Calculated properties

Task: estimate the DFT-r2SCAN result for Ti<sub>5</sub>WSi<sub>4</sub> (P4/m).
Answer: enthalpy of formation -0.76 eV/atom

Task: estimate the r²SCAN+rVV10 result for Cs<sub>2</sub>CdBr<sub>4</sub> (P2<sub>1</sub>/m).
Answer: magnetic moment 0.00 μ_B/atom

Q: What does DFT-PBE give for CrS<sub>2</sub> (P2/c)?
A: The magnetic moment is 0.00 μ_B/atom.

Q: What does r²SCAN+rVV10 give for GdYSe<sub>2</sub>S (Cmcm)?
A: The G is 37 GPa and the Young's modulus is 96 GPa.

Task: estimate the vdW-DF-cx result for CuI (Pmm2).
Answer: enthalpy of formation -0.02 eV/atom
Measurements on CuI (F-43m) find a formation enthalpy of -68.2 kJ/mol (298 K).

Q: What does DFT-r2SCAN give for TaVSi (P-62m)?
A: The compression modulus is 208 GPa.

Q: What does r²SCAN+U give for V<sub>4</sub>O<sub>4</sub>(OH) (P1)?
A: The atomic volume is 9.7 A^3/atom.

Task: estimate the DFT-r2SCAN result for Ba<sub>2</sub>Zr<sub>3</sub>O<sub>8</sub> (C2/m).
Answer: G 41 GPa and Young's modulus 108 GPa

Q: What does r²SCAN+rVV10 give for BaSnS2 (P21/c)?
A: The atomic volume is 28.1 A^3/atom.
Measurements on it find a volume of 28.57 Å³/atom (diffraction).

Q: What does DFT-r2SCAN give for Rh2Cu5 (R-3m)?
A: The calculated bandgap is 0.00 eV.

Q: What does HSE06+D3 give for LuOCl (R-3m)?
A: The atomic volume is 17.8 A^3/atom.

Task: estimate the DFT-r2SCAN result for monoclinic LiBO<sub>2</sub>.
Answer: G 36.4 GPa and Young's modulus 91 GPa